Simulation summary

* orthorhombic LaSn [#63]: r2SCAN V/N 32 A^3/atom
* monoclinic Ag$_{10}$AlCd [#12], -0.75% (010) biaxial strain: r2SCAN V/N 17 A^3/atom
* orthorhombic Co$_4$Fe$_2$GeSi$_3$ [#25], [001] axis strained uniaxially by -2%: PBEsol V/N 12 A^3/atom
* triclinic C$_{12}$H$_4$F$_4$Cl$_2$O$_2$ [#2], pressure: 1 GPa: r²SCAN+D3(BJ) V/N 11 A^3/atom
* orthorhombic B$_4$CoFe$_7$ [#38], pressure: 12 GPa: SevenNet-0 (machine-learned potential) V/N 9 A^3/atom
* trigonal CGe$_3$Sn$_8$ [#156], +1.5% (0001) biaxial strain: GFN1-xTB (tight binding) (remark: doubtful: it relaxed to a cell whose proportions differ from the given one's by over 8%) V/N 28 A^3/atom
* orthorhombic Au$_5$Pd$_2$W [#69]: MACE-MPA-0 (machine-learned potential) V/N 17 A^3/atom
* cubic Cu$_2$Ta [#227], -0.8% (110) biaxial strain: r2SCAN V/N 13 A^3/atom
* Zr2PdCu [P4/mmm], -1% uniaxial strain along [110]: PBEsol V/N 17 A^3/atom
* hexagonal IrMn$_2$N [#187]: PBEsol V/N 10 A^3/atom
* C12H12N2Te2 [P-1]: HSE06+D3(BJ) V/N 11 A^3/atom [expt.: volume = 11.63 Å³/atom (93 K, diffraction)]
* CuPbF6 [P-31c]: PBEsol V/N 14 A^3/atom
* orthorhombic O$_6$PbSr$_2$Zr [#53]: MACE-MPA-0+D3(BJ) (machine-learned potential) V/N 15 A^3/atom
* trigonal Ni$_4$Si$_5$V [#156]: r2SCAN V/N 13 A^3/atom
* hexagonal mercuric oxide [#186]: MS-PBEl V/N 18 A^3/atom [expt.: HgO (Imm2): volume = 16.13 Å³/atom (diffraction)]
* orthorhombic Cu$_2$SiTe$_3$ [#44], pressure: 2 GPa: r2SCAN V/N 25 A^3/atom
* tetragonal InN$_4$PZn$_2$ [#82]: optB88-vdW V/N 12 A^3/atom
* triclinic AsCdGe$_2$MgP$_3$ [#1]: r2SCAN V/N 23 A^3/atom
* Cd3HgTe4 [Pc]: PET-OMat-S (machine-learned potential) V/N 37 A^3/atom
* orthorhombic Co$_2$Pd$_3$Pt$_3$ [#69]: HSE06 (remark: not the ground state; doubtful) V/N 15 A^3/atom
* monoclinic C$_6$Ge$_5$Si$_3$ [#8], +1% (001) biaxial strain: PBEsol V/N 13 A^3/atom
* wurtzite-stannite copper cadmium germanium sulfide, [001] axis strained uniaxially by -1.6%: r2SCAN V/N 20 A^3/atom [expt.: unstrained Cu2CdGeS4 (Pmn21): volume = 19.85 Å³/atom (diffraction)]
* trigonal Sn$_5$Te$_7$ [#164]: rev-vdW-DF2 V/N 32 A^3/atom
* triclinic Al$_3$Co$_3$Li$_3$Nb$_2$Ta [#1]: r2SCAN V/N 13 A^3/atom